First-principles data

| crystal | space group | case | method | remark | result | expt. |
|---|---|---|---|---|---|---|
| triclinic C<sub>9</sub>H<sub>5</sub>N | P-1, No. 2 | - | rVV10 | - | volume 10.8 Å³ per atom | volume 11.28 Å³/atom (120 K, diffraction) |
| tetragonal SrAgO<sub>2</sub> | P4/mmm, No. 123 | - | SevenNet-l3i5 (machine-learned potential) | - | enthalpy of formation -1.46 eV/atom | - |
| Cu3BiO4 | P63/mmc | - | r²SCAN+D3(BJ) | - | density 7.171 g/cm3; average distance from each atom to its closest neighbor 2.009 Å; a 7.546 Å; unit cell dimension c 4.354 Å; average distance from the Bi site to its 4 nearest neighbors 2.214 Å | - |
| hexagonal LaZnGe | P6<sub>3</sub>/mmc, No. 194 | - | r2SCAN meta-GGA | without LO-TO splitting | top zone-centre optical mode 242 cm-1 | - |
| trigonal thallium(I) nitrite | P3<sub>1</sub>21, No. 152 | - | HSE06 hybrid DFT | - | a 5.684 Å; unit cell dimension c 7.499 Å; density 5.944 g/cm3; average distance from each atom to its closest neighbor 1.663 Å; minimum first-shell distance around Tl 2.897 Å; maximum first-shell bond length around thallium 3.326 Å | a = 5.549, c = 7.323 Å (neutron powder diffraction); TlNO2 (Pm-3m): density 5.7 g/cm³ (298 K) |
| epsilon-bismuth trioxide | Pccn, No. 56 | +2% uniaxial strain parallel to [100] | DD-RSH-CAM | - | calculated direct band gap 3.770 eV; median optical excitation energy 7.665 eV | unstrained Bi2O3 (β, tetragonal, P-421c): band gap 2.58 eV |
| C10H10Cl2CdN6O2 | P-1 | +1.2% biaxial strain in the (001) plane | r²SCAN+D3(BJ) | - | calculated direct band gap 2.905 eV | - |
| monoclinic GaBNP | C2/m, No. 12 | - | r²SCAN+rVV10 | - | G<sub>Hill</sub> 48.69 GPa; VRH Young's modulus 121.4 GPa; polycrystalline Poisson's ratio ν (Hill average) 0.247 | - |